[DD-r²SCANH] Na2LiRhCl6 (R3), +0.8% uniaxial strain along [0001]: theoretical band-gap energy = 5.66 eV
[PBEsol] MoN (P63/mmc), +1.5% uniaxial strain along [0001], other dimensions held: theoretical band-gap energy = 0.00 eV; vs experimental value: unstrained MoN (hexagonal, ordered, P63mc): band gap = 0 eV (a metal, no gap)
[HSE06] La2GeTiO6 (R-3): theoretical band-gap energy = 2.36 eV
[RS-DDH] ordered PbHf0.5Zr0.5O3 (P1) (remark: doubtful: the cells may differ in a second way, such as a distortion that only some of them made, so their differences needn't come from the stated change): theoretical band-gap energy = 4.05 eV
[HSE06] RuW3CN3 (P-6m2), on the lattice of NbW3CN3: theoretical band-gap energy = 0.00 eV
[HSE06] ordered LaP0.75Sb0.25 (Cmmm), on the lattice of Y4P3Sb: theoretical band-gap energy = 0.00 eV
[DD-PBE0] TlNaS (P4/nmm): theoretical band-gap energy = 1.97 eV
[DSH] SiO2 (P1): theoretical band-gap energy = 11.09 eV; vs experimental value: SiO2 (quartz, P3121): band gap = 9.0 eV (approximate)
[PBEsol] ordered InAl0.5Ga0.5BN3 (P1), at 1.5 GPa: theoretical band-gap energy = 1.65 eV
[LDA] ordered NaMg0.5Cd0.5As (P-4m2): theoretical band-gap energy = 0.15 eV
[HSE06] MnSeTe (P3m1): theoretical band-gap energy = 0.00 eV
[rVV10] 1T-HfS2 (P-3m1), at 4 GPa: theoretical band-gap energy = 0.60 eV; vs experimental value: HfS2 (CdI2-type layered hexagonal, P-3m1) at ambient pressure: band gap = 2.01 eV (single crystal, 300 K, optical absorption)
[LDA] CaNbO3 (R3c): theoretical band-gap energy = 0.00 eV
[PBEsol] Pb3ZnSe2Te2 (R3m): theoretical band-gap energy = 0.16 eV
[HSE06] MoIr (P-6m2): theoretical band-gap energy = 0.00 eV; vs experimental value: MoIr (Pmma): band gap = 0 eV (a metal, no gap)
[HISS] RbKCaSnO4 (P2/m), -3% biaxial strain in the (001) plane: theoretical band-gap energy = 4.98 eV